Crystal	Space group	System	observed	Method	Computed band gap Eg [eV]
B2NP	P-6m2, #187	under an applied pressure of 3 GPa	-	rSCAN	0.56
NaAsSe2	R-3m	on the lattice of AgAsSe2	unstrained NaAsSe2 (gamma, monoclinic Pc): band gap 1.87 eV (powder, 300 K, diffuse reflectance)	PBEsol+D3(BJ)	0.62
A15 Nb3Sb	-	ε_biax = -2.4% in the (001) plane	unstrained Nb3Sb (A15, Pm-3n): band gap 0 eV (a metal, no gap)	AM05	0.00
GeSn2ZnO4	Imm2, #44	under an applied pressure of 3 GPa	-	HSE06@PBE	1.57
PbSi7C8	P3m1, #156	-	-	HSE06	0.86
wurtzite lithium bromide	P63mc, #186	-	LiBr (Fm-3m): band gap 7.9 eV	WC	4.84
Ti2Pt2GeSi	P-4m2	-0.75% biaxial strain in the (001) plane	-	PW91	0.84
H2ZnSO5	P-1, #2	-3.6% (100) biaxial strain, out-of-plane dimension fixed	-	PBEsol+D3(BJ)	4.98
ordered Mo0.5W0.5S2	P-6m2, #187	-	Mo0.5W0.5S2 (alloy, P63/mmc): band gap 1.4 eV (photoluminescence at ambient conditions)	rev-vdW-DF2	0.88
ZnSbBiO	P4/nmm, #129	under an applied pressure of 3 GPa	-	LDA	0.00
PdAu4Cu3Sn4	C2/m, #12	under an applied pressure of 6 GPa	-	r²SCAN+D3(BJ)-ATM	0.00
SnHfSiO6	P2	+1% uniaxial strain along [010]	-	r2SCAN	4.05